First-principles data

Ti₃CN₂ in P2₁/m, No. 11, (100) facet, 5.2 Å film by DFT (LDA) → electron work function 4.01 eV
alpha-Ga, under +2.4% of biaxial strain in the (100) plane by DFT-PBE → length of lattice vector b 7.944 Å, c-axis lattice parameter 4.685 Å [experiment: Ga (Cmce): a = 4.523, b = 7.661, c = 4.524 Å (diffraction, on the paper's own axes)]
Zn₂MgO₃ in Imm2, No. 44, substitutional Al on the Zn site (AlZn), 1 in 10 by DFT-PBE → lattice parameter along the a axis 3.278 Å, length of lattice vector b 9.798 Å, c-axis lattice parameter 4.591 Å, mean dopant–neighbour distance over the 4 closest atoms 1.812 Å, volume change per atom -0.138 %
ordered Hf₀.₅Zr₀.₅GeO₄ in C2, No. 5, substitutional In on the Ge site (InGe) (site 2 of 2), 1 in 4 by DFT-PBEsol (remark: doubtful: it relaxed to a cell whose proportions differ from the given one's by over 8%) → ΔE_sub 2.97 eV
WSeTe in R3m, No. 160, 2D sheet, 1 layer by DFT (LDA) (remark: doubtful) → ionization potential 4.69 eV
CrPbO₄ in P2₁/c, No. 14, (001) facet, 10.4 Å film by DFT-PBEsol (remark: doubtful) → electron affinity 5.55 eV
ordered Zr₀.₅Ti₀.₅S₂ in P-3m1, No. 164, neutral Ti vacancy (VTi), 24-atom cell, from the pure elements by SevenNet-l3i5 (machine-learned potential) (remark: doubtful: it includes the strain energy of another functional's geometry) → formation enthalpy 7.43 eV
Li2MnFeAs2O8 in Pmc21 by PBE+U (remark: not the ground state) → calculated band gap E_g 1.21 eV
Rh2O3(II)-type In₂O₃, neutral interstitial Li atom (Liᵢ), 40-atom cell, O-rich by r²SCAN+rVV10 → formation enthalpy 0.38 eV
CaZn₂AsBi in P3m1, No. 156, neutral Zn vacancy (VZn) (4-fold site), 30-atom cell, from the pure elements by PET-MAD-S 1.6 (machine-learned potential) → formation enthalpy 0.59 eV
AlYO₃ in Imma, No. 74, substitutional Sr on the Y site (SrY), 1 in 8 by DFT-PBEsol → ΔE_sub 3.91 eV
Cd4Mg2S5Te in P3m1, neutral S interstitial, 48-atom cell by PBE+D3 → calculated max. energy gap near E_F 0.441 eV, calculated E_LUMO − E_HOMO 0.441 eV
CrSi₂ in I4/mmm, No. 139, neutral antisite Cr on the Si sublattice (CrSi), 27-atom cell by DFT-r2SCAN → DOS within ~0.4 eV of E_F 0.247 states/eV per atom, spin polarization ratio near the Fermi energy 58.30 %, net spin magnetic moment per cell 2.025 μB, maximum local spin moment 2.601 μB
zinc blende Si₀.₅Ge₀.₅, (110) facet, 9.8 Å film, hydrogen-capped by LAK → ionization potential 4.77 eV
WSSe in P-3m1, No. 164, 2D sheet, 3 layers by PBE+D3(BJ) → average nearest-neighbor distance 2.453 Å, thickness excluding van der Waals radii 15.75 Å, avg. interlayer spacing 6.246 Å
RuOsB₄ in Pmm2, No. 25, (110) facet, 7.3 Å film by DFT-r2SCAN → electron work function 5.43 eV